First-principles data

At the vdW-DF-cx level, Pb2TeBr2 in R-3m shows a volume of 34.7 A^3/atom.
According to r2SCAN, LaAuO2 in Pbcm has a volume of 18.4 A^3/atom.
At the r2SCAN level, Li5OCl3 in P63/mcm shows a volume of 14.2 A^3/atom.
Measurements on BaZn2P2 (I4/mmm) find a volume of 21.37 Å³/atom (diffraction). At the r2SCAN level, BaZn2P2 in P63/mmc shows a volume of 25.6 A^3/atom.
Measurements on La2CuO4 (Cmce) find a volume of 13.63 Å³/atom (diffraction). According to r2SCAN, T-La2CuO4 in I4/mmm has a volume of 13.5 A^3/atom.
According to r2SCAN+rVV10, TlScSe2 in R-3m has a volume of 25.6 A^3/atom.
According to r2SCAN, FeCoIrAl in P4mm has a volume of 12.5 A^3/atom.
According to r2SCAN, cesium hexafluorostannate(IV) (Cs2SnF6) in Fm-3m has a volume of 21.4 A^3/atom.
At the r2SCAN level, CuCdO2 in Pmma shows a volume of 11.7 A^3/atom.
Measurements on BiSCl (Pnma) find a volume of 25.79 Å³/atom (diffraction). According to rev-vdW-DF2, demicheleite-(Cl) (bismuth thiochloride) has a volume of 25.8 A^3/atom.
In experiments on Y5Mo2O12 (C2/m), the volume is 13.10 Å³/atom (diffraction). According to r2SCAN+U, Y5Mo2O12 in C2/m has a volume of 13.2 A^3/atom.
As measured, Mg2As2O7 (C2/m) has a volume of 11.77 Å³/atom (diffraction). At the HSE06 level, thortveitite-type magnesium diarsenate shows a volume of 11.8 A^3/atom.
According to r2SCAN+rVV10, SrLaI3 in Cmc21 has a volume of 37.6 A^3/atom.
At the r2SCAN+rVV10 level, NiCoTc2O6 in R-3 shows a volume of 10.4 A^3/atom.
At the optB86b-vdW level, IrTeBr in C2/m shows a volume of 25.1 A^3/atom.
Experimentally, MnO(OH) (Pnma) has a volume of 8.72 Å³/atom (diffraction). According to r2SCAN+U, manganese(III) oxide hydroxide (MnO(OH)) in Pc has a volume of 8.4 A^3/atom.
According to r2SCAN+U, Fe4Cr2O9 in Cm has a volume of 10.4 A^3/atom.
At the r2SCAN+rVV10 level, K3Ni4O8 in R-3m shows a volume of 11.8 A^3/atom.
According to r2SCAN+U, VReCl6 in R-3 has a volume of 22.1 A^3/atom.
According to PBE, ScPdGe in P-62m has a volume of 17.4 A^3/atom.
According to HSEsol, Cs3Cd2ZnAs3 in P-62m has a volume of 32.5 A^3/atom.
At the r2SCAN level, MgW3H2 in C2/m shows a volume of 11.8 A^3/atom.
At the r2SCAN level, SrHgSn in P63mc shows a volume of 29.3 A^3/atom.
According to r2SCAN, UNiGe in Pnma has a volume of 17.9 A^3/atom.